First-principles data

Task: estimate the LDA (VWN) result for KYF4 (potassium yttrium tetrafluoride) (R-3m) (shear strain of +4.5% between the [0001] and [1-100] directions).
Answer: computed bandgap energy 6.74 eV

Q: What does DFT (PBE) give for an atomically thin sheet of AsBrCd2?
A: The unit cell dimension a is 4.499 Å, the average nearest-neighbour interatomic distance is 2.663 Å, the height difference Δz between the highest and lowest atoms is 3.923 Å, the min. Br–1NN distance is 2.896 Å and the longest Br–neighbour distance in the first coordination sphere is 2.896 Å.

Task: estimate the CHGNet 0.3.0 (machine-learned potential) result for the beryllium cadmium oxide Be3CdO4 (Pm) (+1.5% (001) biaxial strain).
Answer: strain energy per atom 3.049 meV/atom and average of the two in-plane principal stresses (tension taken as positive) 3.364 GPa

Q: What does r2SCAN meta-GGA give for CdFeOTe (Cmmm)?
A: The density of electronic states g(E) within roughly 0.4 eV on either side of the Fermi level is 0.392 states/eV per atom and the largest local magnetic moment (spin contribution) is 3.109 μB.

Q: What does DFT-LDA give for AlAs6B5 (Amm2) (under an applied pressure of 1 GPa) (remark: doubtful)?
A: The density of electronic states g(E) within roughly 0.4 eV on either side of the Fermi level is 0.081 states/eV per atom.

Task: estimate the PET-OMat-S (machine-learned potential) result for the indium gallium nitride InGaN2 (P-4m2) (uniaxial [100] strain of -2%).
Answer: mean atomic volume 13.7 Å³ per atom

Q: What does optB88-vdW give for KNbCl6 (potassium hexachloroniobate(V)) (P21)?
A: The formation energy from the elements is -1.76 eV/atom.

Q: What does LAK give for an atomically thin sheet of GaS (gallium monosulfide) (biaxially strained in plane by +4.5%)?
A: The computed direct gap Eg,dir is 2.307 eV.

Task: estimate the GW (G₀W₀@PBEsol) result for P-aurous bromide.
Answer: computed bandgap energy 2.49 eV

Q: What does DFT (PBE) give for wurtzite indium monophosphide (P63mc) (uniaxial [1-100] strain of +0.8%) (remark: without LO-TO splitting)?
A: The ω_max(Γ) is 315 cm-1.
In the lab, InP (F-43m) shows a highest zone-centre phonon of 304 cm⁻¹ (at room temperature, by Raman scattering, on a single crystal).

Task: estimate the DFT (PBEsol) result for the copper iron manganese oxide CuFeMn2O6 (R3).
Answer: net spin moment 0.10 μB per atom

Q: What does GW (G₀W₀@PBEsol) give for Ga2AlPAs2 (Imm2)?
A: The computed direct gap Eg,dir is 1.893 eV.